First-principles data

compound & space group & system & method & remark & result & expt. \\
\hline
TiTaRu$_{2}$ & #225 & - & r2SCAN meta-GGA & doubtful & density of states within about 0.2 eV of the Fermi energy 0.751 states/eV per atom & - \\
Sb$_{2}$S$_{3}$ & #166 & - & PBE+D3(BJ) & doubtful: the gap is so narrow that the bands may be inverted & average electron effective mass 0.17 m0 & - \\
ZrTi$_{2}$N$_{3}$ & #71 & (001) in-plane biaxial strain of -3% & r2SCAN meta-GGA & - & theoretical bandgap 0.00 eV & - \\
LiSbS$_{2}$ & #15 & - & SevenNet-0 (machine-learned potential) & - & cell volume per atom 21.6 A^3/atom & - \\
Cu$_{2}$ZnSiTe$_{4}$ & #82 & - & DFT (PBEsol) & - & cell volume per atom 25.9 A^3/atom & - \\
NiZnO$_{2}$ & #8 & - & revPBE & not the ground state; doubtful: it includes the strain energy of another functional's geometry & formation energy from the elements -0.77 eV atom⁻¹ & - \\
Li2V3WO8 & C2/c & - & PBE+U & - & magnetic moment 0.07 μB/atom & - \\
CSi4 & C2/m & - & DFT (PBEsol) & - & compression modulus 117 GPa & - \\
tetragonal Pb2HfNbO6 & P4/mmm, no. 123 & P = 5 GPa & PET-OMat-S (machine-learned potential) & - & cell volume per atom 13.7 A^3/atom & - \\
Ga$_{3}$AlNAs$_{3}$ & #8 & - & r2SCAN meta-GGA & doubtful & density of states within about 0.2 eV of the Fermi energy 0.027 states/eV per atom & - \\
BaI$_{2}$ & #164 & - & PBE+D3(BJ) & - & static k value 6.2 & - \\
InAl$_{2}$As$_{2}$Sb & #156 & - & DFT (PBEsol) & - & compression modulus 57 GPa & - \\
Sn$_{2}$CdSe$_{3}$ & #164 & - & DFT (PBE) & - & ρ$_{calc}$ 6.123 g/cm^3; nearest-neighbor distance averaged over all atoms 2.961 angstrom; lattice parameter a 4.234 angstrom; unit-cell edge length c 10.25 angstrom; average distance from the Cd site to its 6 nearest neighbors 2.905 angstrom & - \\
MnCu$_{2}$ & #62 & uniaxial [100] strain of +3% & DFT (PBE) & - & lattice parameter a 5.380 angstrom; unit-cell edge length b 3.571 angstrom; unit-cell edge length c 7.925 angstrom; ρ$_{calc}$ 7.942 g/cm^3; nearest-neighbor distance averaged over all atoms 2.553 angstrom; distance from manganese to the closest atom in its first coordination shell 2.521 angstrom & - \\
Ge2Bi2S5 & Cm & - & r2SCAN meta-GGA & - & formation energy from the elements -0.28 eV atom⁻¹ & - \\
MnCrGaO$_{4}$ & #74 & - & PBE+U & - & cell volume per atom 11.4 A^3/atom & - \\
ordered PbHf$_{0.5}$Ti$_{0.5}$O$_{3}$ & #123 & - & DFT-LDA & doubtful: it includes the strain energy of another functional's geometry & formation energy from the elements -2.82 eV atom⁻¹ & - \\
Pt$_{2}$Bi$_{3}$As & #4 & - & DFT (PBEsol) & - & cell volume per atom 23.4 A^3/atom & - \\
ordered Ga$_{0.75}$In$_{0.25}$P & #160 & - & MACE-MPA-0+D3(BJ) (machine-learned potential) & - & formation energy from the elements -0.33 eV atom⁻¹ & - \\
Li$_{3}$V$_{3}$NbO$_{8}$ & #12 & - & PBE+U & - & density of states within about 0.4 eV of the Fermi energy 0.132 states/eV per atom; spin polarisation near the Fermi level -0.59 %; largest local magnetic moment (spin contribution) 1.977 μB & - \\
ZrO$_{2}$ & #137 & (110) in-plane biaxial strain of +0.75% & rigid-ion Morse (force field) & doubtful & cell volume per atom 11.1 A^3/atom & unstrained ZrO2 (P42/nmc): volume = 11.13 Å³/atom (diffraction) \\
WMo4S10 & Cm & - & DFT-LDA & doubtful: it includes the strain energy of another functional's geometry & formation energy from the elements -1.08 eV atom⁻¹ & - \\
ScTaNi2Ga2 & Pmc2_1 & - & r2SCAN+rVV10 & doubtful: it includes the strain energy of another functional's geometry & formation energy from the elements -0.51 eV atom⁻¹ & - \\
ordered Hf$_{0.25}$Zr$_{0.75}$O$_{2}$ & #115 & under uniaxial strain of -3% in the [001] direction, other dimensions fixed & DFT (PBE) & - & strain energy 9.640 meV/atom; uniaxial stress (tension positive) -9.283 GPa & - \\
hexagonal SbNbP2Cl2 & P-6m2, no. 187 & P = 0.5 GPa & PBE+D3(BJ) & - & cell volume per atom 23.3 A^3/atom & - \\
TaRuCoAl & #99 & (001) in-plane biaxial strain of +0.75% & PET-OMAD-S (machine-learned potential) & without LO-TO splitting & highest-frequency Γ mode without LO–TO splitting 379 cm⁻¹ & - \\
ordered In$_{0.2}$Ga$_{0.8}$P & #44 & - & DFT (PBE) & - & average electron effective mass 0.09 m0 & - \\
WTiO$_{4}$ & #65 & - & PET-MAD-S 1.6 (machine-learned potential) & - & polycrystalline shear modulus in the Voigt-Reuss-Hill approximation 88.18 GPa; E$_{VRH}$ 235.8 GPa & - \\
α-BeI$_{2}$ & #72 & - & GW (G0W0@PBE) & - & theoretical direct gap E$_{g}$,dir 5.670 eV & - \\
AlSb & F-43m & - & optB86b-vdW & - & cell volume per atom 29.8 A^3/atom & volume = 28.86 Å³/atom (diffraction) \\
TaNbS$_{5}$ & #63 & - & DFT (PBE) & - & cell volume per atom 34.5 A^3/atom & - \\
Ga4Sn3Pb & I-42m & at 0.5 GPa & DFT (PBEsol) & - & volume change -0.925 % & - \\